First-principles data

tetragonal Zr4Hf8MgLi3N16 (I4/mmm), wavelength: 633, thickness: 10
functional: PBEsol, from the optical spectrum
plasma frequency of the Drude term: 5.35 eV

orthorhombic AlFeF5 (Immm)
functional: r2SCAN+U
G: 34 GPa
modulus of elasticity in tension: 93 GPa

PbAl6P6Te2S24 (P1), (001) surface
functional: r2SCAN+rVV10
E_surf: 0.14 J/m²

cubic Sn3Ag3Ge2P6(100) (I-43m)
functional: r2SCAN+rVV10
E_surf: 1.08 J/m²

WRe3C2 (P63/mmc)
functional: GGA-PBEsol
density: 18.31 g/cm³
E_compound − E_competing phases: 38 meV atom⁻¹
N(EF): 0.33 per eV per atom

PbYBiZrO6 (P1)
functional: HSE06 with spin-orbit coupling
Eg^dir − Eg (HSE06+SOC): 0.13 eV
HSE06 VBM valley splitting: 23 meV
HSE06 Rashba fraction of the CBM spin texture: 85 %

orthorhombic Al31Ir3Os5Fe8 (Pmm2)
functional: r²SCAN
volume per atom: 13.4 Å³/atom

tetragonal BaTl4Se7 (P4212)
functional: r2SCAN+rVV10
volume per atom: 27.8 Å³/atom

tetragonal WCu4O5 (I-4)
functional: r2SCAN+U
volume per atom: 14.2 Å³/atom

BiSbTe3 (R3m)
functional: Boltzmann equation in r2SCAN+rVV10
ratio of coherence conductivity κc to total lattice thermal conductivity κL at room temperature (BTE with the r2SCAN functional): 7.56 %
anisotropy factor κ_lat(max)/κ_lat(min) at room temperature from the BTE with the r2SCAN meta-GGA: 2.95
lowest directional κL at room temperature (r2SCAN, phonon BTE): 0.63 W/mK
r2SCAN BTE mode-averaged phonon linewidth normalized by frequency at room temperature: 2.77 %
isotropic average of the lattice thermal conductivity tensor at room temperature (Boltzmann transport, r2SCAN meta-GGA): 1.44 W/mK
experiment: BiSbTe3 (R-3m): thermal conductivity 1 W/(m K) (lattice part, p-type)

cubic FeTi (Pm-3m)
functional: r²SCAN
formation enthalpy: -0.22 eV per atom
experiment: formation enthalpy -45 kJ/mol, or -0.2332 eV/atom (298 K, solution calorimetry in liquid Al)

LiBiO2 (Pmn21)
functional: HSEsol
net magnetization: 0.00 μB per atom